[PBE+D3(BJ)] Ge₃H, nanosheet, Br substituted for the outermost H atoms: EA = 5.3 eV
[PBE] gallium aluminum nitride (GaAlN₂) [R3m]: calculated energy band gap = 2.5 eV
[PET-OMat-S+D3(BJ) (machine-learned potential)] Ga₅Sb₃PAs [P1]: cell volume per atom = 26 Å3/atom
[PBE] platinum nickel silicide (PtNiSi₂) [Pmc2₁], (010) face, 5.9 Å thick: mean nearest-neighbour (NN) spacing = 2.324 Å, z_max − z_min of the slab's atomic positions = 4.603 Å, shortest interatomic distance d_min = 2.300 Å
[r2SCAN+SOC] HfZr, (11-20) film, about 10 Å thick, with Li for the outermost Hf: WF = 3.2 eV
[PBE] silver selenide (AgSe) [F4̄3m], (110) face, 8.4 Å thick: γ_surf = 0.2 J/m2
[PBEsol] hafnium titanium oxide (HfTiO₄) [P2₁2₁2]: unit cell dimension a = 4.705 Å, lattice constant b = 5.081 Å, unit-cell edge length c = 5.628 Å, density ρ = 7.168 g cm⁻³, mean nearest-neighbour (NN) spacing = 1.960 Å, shortest interatomic distance d_min = 1.898 Å [measured: HfTiO4 (Pbcn): density 7.21 g/cm³]
[PBE+D3(BJ)] ZrSSe [P-3m1], sheet, 4 layers: calculated Eg (direct) = 0.654 eV
[LDA] La2GaAlO6 [R-3] (remark: doubtful: the cell is unstable against strain in DFT): elastic constant C11 = 273.1 GPa, elastic constant C12 = 222.4 GPa, elastic constant C13 = 116.3 GPa, elastic constant C33 = 383.8 GPa, elastic constant C44 = 66.04 GPa
[HSE06@PBE] Ga₂SeS [P6₃mc], nanosheet, thickness of 4 layers (remark: doubtful): IP = 5.4 eV
[PBEsol+D3] wurtzite AlN [P63mc], under -0.5% of biaxial strain in the (0001) plane: calculated maximum gap around the Fermi energy = 4.371 eV, calculated HOMO-LUMO gap = 4.371 eV [measured: unstrained AlN (2H, P63mc): band gap 6.2 eV (300 K)]
[MACE-MPA-0 (machine-learned potential)] CSi₃ [R3m]: E_f = 0.2 eV atom⁻¹
[GFN1-xTB (tight binding)] NaCl-type GaAs: B0 = 70 GPa [measured: GaAs (F-43m): bulk modulus 74.8 GPa]
[r2SCAN+rVV10] ZnSnAsP(010) [Cc], 8.1 Å thick: γ_surf = 0.9 J/m2
[WC] Li₆O₂ClBr [P4/mmm], neutral bromine vacancy (VBr), 40-atom host supercell: total spin magnetic moment of the cell = 1 μB, largest single-site spin moment (m_max) = 0.076 μB
[PBEsol] Y-Co compound YCo₅ [P6/mmm]: DOS within ~0.4 eV of EF = 1.452 states/eV per atom, near-EF spin polarization = -65.99 %, largest single-site spin moment (m_max) = 1.459 μB [measured: ordered moment 1.72 μB (CaCu5 type, for Co, 3g site, neutron diffraction)]
[MACE-MPA-0 (machine-learned potential)] Ag-Cu-In compound AgCuIn₄ [I422], (100) face, 10.3 Å thick: γ_surf = 0.5 J/m2
[PBEsol] cubic SrTiO₃ [Pm3̄m], neutral strontium vacancy (VSr), 40-atom host supercell: average outward displacement of the defect's nearest neighbors = 0.081 Å, largest host-atom relaxation distance = 0.081 Å
[PET-OMAD-S (machine-learned potential)] indium gallium aluminum phosphide (InGa₂Al₃P₆) [P1]: cell volume per atom = 21 Å3/atom
[vdW-DF-C09] orthorhombic perovskite SrHfO₃(100) [Pnma], 8.7 Å thick: calculated energy band gap = 3.6 eV [measured: SrHfO3 (Pnma): band gap 6.1 eV (film, spectroscopic ellipsometry)]
[LDA] Ti-Cu-Al compound Ti₂CuAl [Pmmm]: DOS within ~0.2 eV of EF = 0.999 states/eV per atom, average Fermi velocity = 3.056 10⁵ m/s
[PBEsol] ZnSiN₂(112̄0) [R3m], 9.2 Å thick: EA = 4.3 eV
[PBEsol] Hf2Ga [I4/mcm], (101) surface, 8.3 Å film: WF = 3.8 eV
[PBE] Sn3Ge [P-4m2], neutral Sn-on-Ge antisite, under -1.6% of biaxial strain in the (001) plane, 32-atom cell: DOS within ~0.4 eV of EF = 0.103 states/eV per atom